formula; symmetry; system; functional; remark; result; lab value
BaSn3S4; P2_1/m; -; HSE06+D3; -; "calculated least direct gap 1.08 eV; calculated band gap with spin-orbit coupling 1.04 eV; density 5.28 g/cm³; energy above competing phases 44 meV/atom"; -
Ag3SbO4; P4_122; -; HSE; -; "calculated least direct gap 1.45 eV; calculated band gap with spin-orbit coupling 1.04 eV"; -
CdAlSbS; Cc; -; HSE; -; "calculated least direct gap 1.77 eV; calculated band gap with spin-orbit coupling 1.62 eV"; -
Lu2ZrO5; P-1; -; HSE; -; calculated least direct gap 5.17 eV; -
KV3O7; Pmmn; -; r2SCAN+U; -; calculated least direct gap 0.94 eV; -
tetragonal rutile SnO2; -; -; HSE; -; "calculated least direct gap 2.56 eV; calculated band gap with spin-orbit coupling 2.56 eV"; band gap 3.7 eV (n-type), band gap 3.7 eV (rutile, 0 K)
Mg3Mo2O9; P2_1/m; -; HSE; -; calculated least direct gap 5.43 eV; -
ScHCl2; P6_3/mmc; -; HSE; -; calculated least direct gap 4.18 eV; -
TlAlTe2; I4/mcm; -; HSE; -; "calculated least direct gap 1.10 eV; calculated band gap with spin-orbit coupling 0.87 eV"; -
RbBC4N4; I41/a; -; HSE; -; "calculated least direct gap 7.79 eV; calculated band gap with spin-orbit coupling 7.75 eV"; -
Mg2Sc3CrS8; R-3m; -; HSE; -; calculated least direct gap 2.79 eV; -
orthorhombic ZnSnN2; Pna2_1; -; HSEsol; -; "calculated least direct gap 1.43 eV; calculated band gap with spin-orbit coupling 1.43 eV; density 6.71 g/cm³; energy above competing phases -63 meV/atom"; -
AgHg2BS4; Pmn2_1; -; HSE; -; "calculated least direct gap 1.66 eV; calculated band gap with spin-orbit coupling 1.65 eV; density 6.45 g/cm³; energy above competing phases 24 meV/atom"; -
Y4Zr3O12; P1; -; HSE; -; "calculated least direct gap 6.07 eV; density 5.52 g/cm³; energy above competing phases 9 meV/atom"; -
ZnSnC8O8N12H20Cl4; P1; non-spin-polarized; HSE06+D3; -; "calculated least direct gap 4.77 eV; density 2.12 g/cm³"; -
Li2SrSnSe4; I-42m; -; HSE; -; calculated least direct gap 2.62 eV; -
HfGeTe3; Pnma; -; HSE; -; "calculated least direct gap 0.54 eV; calculated band gap with spin-orbit coupling 0.36 eV; density 6.22 g/cm³; energy above competing phases 27 meV/atom"; -
TbSnO3Cl; C2/m; -; HSE; 4f levels left out; "calculated least direct gap 4.97 eV; calculated band gap with spin-orbit coupling 4.92 eV"; -
BaCuScS3; Cmcm; -; HSE; -; "calculated least direct gap 1.99 eV; calculated band gap with spin-orbit coupling 1.74 eV"; band gap 2.06 eV (powder, diffuse reflection spectroscopy)
Sc7CrW12O48; P1; -; HSE; -; calculated least direct gap 4.99 eV; -
Li2ZnF4; P4_122; -; PBE0; -; "calculated least direct gap 8.45 eV; density 3.53 g/cm³; energy above competing phases -1 meV/atom"; -
Cu3PS4; Pmn21; -; HSE; -; calculated least direct gap 2.38 eV; -
Mg2In2Te5; C2; -; HSE; -; "calculated least direct gap 2.02 eV; calculated band gap with spin-orbit coupling 1.76 eV"; -
GaSb3O6; Cmc2_1; -; HSE; -; calculated least direct gap 4.03 eV; -
Bi3TaO7; C2221; -; HSE; -; calculated least direct gap 3.52 eV; -
SrZnOSe; P63mc; -; HSE; -; "calculated least direct gap 3.14 eV; calculated band gap with spin-orbit coupling 3.01 eV; density 4.94 g/cm³; energy above competing phases -7 meV/atom"; -
Ga2TeSe2; I4_1md; -; HSE06+D3; -; "calculated least direct gap 2.63 eV; calculated band gap with spin-orbit coupling 2.22 eV; density 5.21 g/cm³; energy above competing phases 5 meV/atom"; -
smithite AgAsS2; -; -; HSE; -; "calculated least direct gap 2.39 eV; calculated band gap with spin-orbit coupling 2.28 eV"; band gap 1.95 eV (powder, diffuse reflectance absorption edge)
Gd5Y3O12; I2_12_12_1; -; HSE; -; calculated least direct gap 5.36 eV; -
Sc11Ga20NbO48; F222; -; HSE; -; calculated least direct gap 2.29 eV; -
TlAgV2O6; C2/c; -; HSE; -; "calculated least direct gap 3.98 eV; density 5.19 g/cm³; energy above competing phases -15 meV/atom"; -
SrCaBe4N4; P-3m1; -; HSE; -; calculated least direct gap 2.93 eV; -